Calculated properties

crystal & space group & case & measured & theory & remark & result \\
\hline
CdSiAsN & I2$_{1}$2$_{1}$2$_{1}$, no. 24 & - & - & MS-B86bl & doubtful: it includes the strain energy of another functional's geometry & formation energy per atom -0.11 eV atom⁻¹ \\
PbCdSnS3 & P3m1 & - & - & GGA-PBEsol & - & directionally averaged hole effective mass (harmonic mean) 0.436 m₀ \\
ZrHfS$_{2}$Te$_{2}$ & Cm, no. 8 & - & - & optB88-vdW & doubtful: it includes the strain energy of another functional's geometry & formation energy per atom -1.33 eV atom⁻¹ \\
Sr-Ag-Al compound SrAg$_{2}$Al & R3m, no. 160 & - & - & GGA-PBEsol & - & B$_{0}$ 45 GPa \\
PdCs$_{2}$F$_{3}$Cl & Amm2, no. 38 & - & - & r2SCAN+D3(BJ)-ATM & doubtful & directionally averaged hole effective mass (harmonic mean) 3.101 m₀ \\
CoTeI & Pmmn & - & - & rVV10 & - & minimum optical phonon frequency ω$_{min}$ at the Γ point (imaginary modes negative) 51.33 1/cm \\
Ba2OPo & P4/nmm & - & - & r2SCAN+D4 & without LO-TO splitting & maximum zone-center phonon frequency (no LO-TO splitting) 363 1/cm \\
calcium gold zinc silicide CaAuZn$_{2}$Si & I4mm, no. 107 & - & - & HSE & - & mean density of states in a window of roughly ±0.2 eV centred on E$_{F}$ 0.267 states/eV per atom; G$_{H}$ 35.09 GPa; VRH-averaged elastic modulus E 91.34 GPa; single-crystal elastic constant C11 139.5 GPa; single-crystal elastic constant C12 22.04 GPa; single-crystal elastic constant C13 60.56 GPa \\
gallium aluminum antimonide GaAl$_{3}$Sb$_{4}$ & Pm, no. 6 & - & - & GGA-PBEsol & - & cell volume per atom 29.1 Å3/atom \\
scandium indium nitride ScInN$_{2}$ & R3m, no. 160 & -0.75% [0001] uniaxial strain & - & r2SCANh & - & computed VBM–CBM gap 2.23 eV \\
Hf-Sc-Ta-Ga compound Hf$_{3}$ScTa$_{4}$Ga$_{4}$ & I4mm, no. 107 & - & - & r²SCAN & - & ρ$_{calc}$ 11.70 g/cc; mean nearest-neighbour distance 2.785 Å; cell parameter a 5.498 Å; unit cell dimension c 14.87 Å; average bond length from Sc to its 9 closest atoms 3.013 Å; average bond length from Hf to its 9 closest atoms 3.000 Å \\
Mg$_{4}$Na$_{2}$Cs$_{2}$AsP$_{3}$ & I4mm, no. 107 & - & - & GGA-PBEsol & - & cell volume per atom 26.9 Å3/atom \\
MgRbH$_{2}$F & P4/mmm, no. 123 & +2.25% [110] uniaxial strain & - & r²SCAN & - & cell volume per atom 13.9 Å3/atom \\
Hg$_{2}$Tl$_{2}$RbCsS$_{4}$ & P2, no. 3 & - & - & GGA-PBEsol & doubtful & directionally averaged hole effective mass (harmonic mean) 0.795 m₀ \\
hafnium gallium nitride Hf$_{2}$GaN & P6$_{3}$/mmc, no. 194 & - & - & GGA-PBEsol & - & mean density of states in a window of roughly ±0.2 eV centred on E$_{F}$ 0.290 states/eV per atom; G$_{H}$ 108.3 GPa; VRH-averaged elastic modulus E 268.5 GPa; single-crystal elastic constant C11 310.3 GPa; single-crystal elastic constant C12 94.10 GPa; single-crystal elastic constant C13 115.1 GPa \\
β-TeO$_{3}$ & - & - & volume = 11.27 Å³/atom (diffraction) & PET-MAD-S 1.6 (machine-learned potential) & - & cell volume per atom 11.6 Å3/atom \\
GdTaO4 & P2/c & +2% biaxial strain in the (001) plane & - & r2SCAN0 & - & computed VBM–CBM gap 6.84 eV \\
In-Sn-Pb compound In$_{7}$SnPb & P312, no. 149 & - & - & HSE & - & cell volume per atom 27.3 Å3/atom \\
ZrIr2In & P4/mmm & - & - & LAK & - & formation energy per atom -0.69 eV atom⁻¹ \\
AgSr$_{2}$O$_{2}$I & R-3m, no. 166 & at the lattice parameters of Sr$_{2}$AgO$_{2}$Br & - & GW (G0W0 from r2SCAN) & - & computed min. direct gap 4.145 eV \\
CuPt-ordered AlInP$_{2}$ & - & at a pressure of 1.5 GPa & Al0.5In0.5P (alloy, F-43m): smallest direct gap = 2.61 eV (film, 6e+17 carriers per cm³, p-type cladding layer in laser structure, photoreflectance) & GW (G0W0 from PBEsol) & - & computed min. direct gap 2.409 eV \\
Zr$_{2}$Cu$_{4}$Se$_{3}$S$_{3}$ & Cm, no. 8 & -1.5% equibiaxial strain in (001) & - & GGA-PBEsol & - & cell volume per atom 19.0 Å3/atom \\
hafnium niobium titanium nitride HfNbTi$_{2}$N$_{2}$ & Pm, no. 6 & at the lattice parameters of HfZrTi$_{2}$N$_{2}$ & - & r2SCAN+SOC & - & mean density of states in a window of roughly ±0.2 eV centred on E$_{F}$ 0.458 states/eV per atom \\
Cu$_{2}$GeSe$_{3}$ & P31m, no. 157 & - & Cu2GeSe3 (Cc): volume = 21.48 Å³/atom (293 K, diffraction) & r²SCAN & - & cell volume per atom 21.8 Å3/atom \\